Within PW91, MoWS$_{4}$ (P$\bar{6}$m2) (with -1% equibiaxial strain applied parallel to (0001)) is found to have a calculated widest gap near the Fermi level of 0.818 eV and a calculated gap between filled and empty levels of 0.818 eV. Experiment gives unstrained MoWS4 (alloy, P63/mmc) a band gap of 1.4 eV (photoluminescence at ambient conditions).
a MgZnSe$_{2}$(10$\bar{1}$0) slab (R$\bar{3}$m) (thickness t = 6.6 Å) was studied in r²SCAN+rVV10, where its electron affinity equals 4.5 eV.
Within DFT-LDA, a phenacite-type Ge$_{3}$N$_{4}$(0001) slab (thickness t = 4.7 Å) is found to have an ionization potential of 6.4 eV.
a MoFePt$_{2}$(110) slab (P4/mmm) (thickness t = 7.7 Å) was studied in GGA-PBE, where its density of states within about 0.2 eV of the Fermi level equals 0.830 states/eV per atom and its largest spin moment on one atom equals 3.102 μB.
The point defect $\mathrm{Si_{Ge}}$ in Mg$_{2}$SnGeO$_{6}$ (R3) (site fraction 1/4) was studied in GGA-PBEsol, where its substitution energy equals -2.7 eV.
Within PW91, Cd$_{2}$Zn$_{2}$SeS$_{3}$ (Fmm2) (remark: doubtful: it includes the strain energy of another functional's geometry) is found to have a formation energy of -0.7 eV per atom.
The (110) surface of AuGa2 (Fm-3m) (8.8 Å film) was studied in GGA-PBE, where its mean distance to the nearest neighbour equals 2.692 Å, its distance between the film's outermost nuclei equals 6.887 Å and its shortest distance between two atoms equals 2.651 Å.
Within DFT-LDA, In$_{2}$GaTe$_{3}$ (Immm) is found to have a volume of 27 Å³ per atom.
Within HSE, an ilmenite-type NaBiO$_{3}$(11$\bar{2}$0) slab (thickness t = 5.6 Å) is found to have an ionization potential of 7.8 eV.
a MnP-type NiSi(100) slab (thickness t = 7.8 Å) was studied in GGA-PBEsol, where its density of states within about 0.2 eV of the Fermi level equals 0.558 states/eV per atom.
A two-dimensional (2D) nanosheet of 1T-NbSe$_{2}$ (N = 2 layers) was studied in r²SCAN, where its work function equals 5.1 eV. Experimentally, NbSe2 (P63/mmc) has a work function of 5.9 eV.
The point defect $\mathrm{N_{O}}$ (site 2 of 3) in GeSi$_{3}$O$_{8}$ (C2/m) (4.17% N doping) was studied in HSE06@PBE, where its calculated gap between filled and empty levels equals 3.141 eV, its net spin moment of the cell equals 1 μB and its largest spin moment on one atom equals 0.293 μB.
HfZr7O16 (P1) was studied in DFT-LDA (remark: doubtful: it includes the strain energy of another functional's geometry), where its formation energy equals -3.9 eV per atom.
Within r²SCAN, the point defect $\mathrm{Au_{Cu}}$ in LaCu$_{2}$Ge$_{2}$ (I4/mmm) (site fraction 1/10) is found to have a density of states within about 0.4 eV of the Fermi level of 0.262 states/eV per atom.
Within GGA-PBE, a cubic K$_{2}$SiF$_{6}$(110) slab (Fm$\bar{3}$m) (thickness t = 11.4 Å) is found to have an ionization potential of 8.3 eV.
A two-dimensional (2D) nanosheet of ZrSSe (P3m1) (N = 2 layers) was studied in HSE06@PBE, where its calculated band gap equals 1.5 eV. Experimentally, bulk ZrSSe (alloy, P-3m1) has a band gap of 1.32 eV (optical absorption).
a wurtzite LiCl(10$\bar{1}$0) slab (thickness t = 10.2 Å) was studied in GGA-PBE, where its surface energy equals 0.2 J/m².
The point defect $\mathrm{V_{Ge}}$ (q = 0) (site 3 of 3) in Ge$_{3}$C (P$\bar{6}$m2) (simulation box of 32 atoms) was studied in r²SCAN, where its density of states within about 0.4 eV of the Fermi level equals 0.202 states/eV per atom.
Co3PtSi4 (R3) was studied in GGA-PBE, where its density of states within about 0.4 eV of the Fermi level equals 0.364 states/eV per atom.
Within r²SCAN, Sn$_{2}$Si$_{5}$Ge (P3m1) is found to have a volume of 24 Å³ per atom.
Within GGA-PBE, the point defect $\mathrm{V_{O}}$ (q = 0) in rutile-type RhO$_{2}$ (simulation box of 24 atoms) is found to have a density of states within about 0.4 eV of the Fermi level of 0.630 states/eV per atom.
BaSn$_{3}$ (P6$_{3}$/mmc) was studied in GGA-PBEsol, where its formation energy equals -0.5 eV per atom. Experiment gives it a formation enthalpy of -194.6 kJ/mol.
a SnGeO$_{4}$(100) slab (P$\bar{4}$2$_{1}$m) (thickness t = 9.2 Å) was studied in PBE0@PBE, where its electron affinity equals 5.7 eV.
Within GGA-PBE, a wurtzite InN(11$\bar{2}$0) slab (P6$_{3}$mc) (thickness t = 3.6 Å) is found to have a surface energy of 1.0 J/m².